crystal & space group & system & method & remark & calculated bandgap [eV] & experiment \\
\hline
calcium zinc arsenide Ca2ZnAs2 & I4/mmm & - & GW (G0W0 from PBEsol) & - & 0.8 & - \\
CrFe2Al intermetallic & Fm-3m & - & SCAN & - & 0.0 & - \\
2H-WSSe & P63mc & +2% biaxial strain in the (0001) plane & HSE06@PBE & - & 1.2 & WSSe (P3m1): optical gap = 1.84 eV (film, 1 layer, photoluminescence band centre) \\
indium gallium aluminum oxide InGaAl2O6 & R3 & +2.4% biaxial (0001) strain at constant perpendicular cell length & SCAN & - & 3.1 & - \\
Tl2Se & - & sheet & WC & - & 1.0 & - \\
B2NP & Pmm2 & under 0.5 GPa pressure & GFN1-xTB (tight binding) & doubtful & 0.8 & - \\
GeBiGaSe4 & - & sheet & r2SCAN meta-GGA & - & 0.7 & - \\
WSiC2 & P63mc & - & rev-vdW-DF2 & - & 0.0 & - \\
sodium lithium silver fluoride Na2LiAg2F5 & Imm2 & - & HSE06@PBE & - & 2.7 & - \\
Al2PAs & P-4m2 & - & HSE06@PBE & - & 2.1 & - \\
gallium aluminum arsenide GaAl4As5 & Imm2 & - & DFT-LDA & - & 1.3 & - \\
Si2CO6 & C222 & - & DFT (PBEsol) & - & 5.8 & - \\
Cs2Pb2Cl3Br3 & P-4m2 & under 1 GPa pressure & HSE06 hybrid DFT & - & 2.2 & CsPbBr1.5Cl1.5 (alloy, Pnma) at ambient pressure: band gap = 2.6 eV (diffuse reflectance) \\
molybdenum rhenium sulfide MoReS4 & - & sheet, uniaxial strain of -0.5% parallel to the shortest primitive vector & DFT-LDA & - & 0.0 & - \\
pyrite-type RuS2 & Pa-3 & - & HSEsol & - & 1.5 & band gap = 1.3 eV (pyrite, indirect, approximate, optical absorption) \\
magnesium indium hafnium oxide MgIn2HfO6 & P-3m1 & - & optB88-vdW & - & 1.6 & - \\
19H-SiC & P3m1 & - & HSE06@PBE & - & 2.9 & SiC (4H, P63mc): band gap = 3.26 eV (below 5 K) \\
Co3NiGeSi3 & R3 & biaxial ε_∥ = -1%, (0001) plane & revTPSS & - & 0.0 & - \\
Ga2PAs & Pm & biaxial ε_∥ = +2.4%, (010) plane & HSE06@PBE & - & 1.6 & unstrained GaP0.5As0.5 (alloy, F-43m): band gap = 2.05 eV \\
nickel iodide NiI2 & C2/m & uniaxially strained by -2.4% along [100] & r²SCAN+rVV10 & - & 1.1 & unstrained NiI2 (C2/m): band gap = 1.58 eV (7 K, photocurrent spectroscopy) \\
Co3NiGe4 & R3 & +0.8% biaxial strain in the (0001) plane & BLYP & - & 0.0 & - \\
Pb2SSe & - & sheet & LDA (VWN) & - & 1.2 & - \\
Ga4P2AsSb & Pmm2 & biaxial ε_∥ = +1%, (100) plane & r²SCAN0 & - & 1.8 & - \\
wurtzite AlP & P63mc & - & DFT (PBE) & - & 1.9 & AlP (F-43m): band gap = 2.45 eV (300 K, indirect) \\